Benchmark for γ-K2CO3

Volume. Calculations give 15.51 Å³/atom with PET-MAD-S 1.6 (machine-learned potential), 15.03 Å³/atom with r²SCAN+rVV10, 15.7 Å³/atom with PBEsol, 15.5 Å³/atom with r2SCAN and 15.45 Å³/atom with r²SCANh. In the lab it is 15.66 Å³/atom (diffraction) and 15.71 Å³/atom (diffraction).

Static dielectric constant. Calculations give 6.17 with r2SCAN. Experiment gives 5.6 (289 K), 4.96 (291 K, at 200 kHz) and 5.62 (at about 25 MHz).

Formation energy. Calculations give -1.914 eV/atom with r2SCAN, -1.955 eV/atom with r²SCAN+rVV10 and -1.918 eV/atom with r²SCANh. Experiment gives -1150.2 kJ/mol, or -1.9868 eV/atom (formation enthalpy, powder, 298.15 K, solution calorimetry) and -273.93 kcal/mol, or -1.9798 eV/atom (formation enthalpy, monoclinic).

Density. Calculations give 2.55 g/cm³ with r²SCAN+rVV10, 2.48 g/cm³ with r²SCANh and 2.47 g/cm³ with r2SCAN. In the lab it is 2.43 g/cm³ (298 K).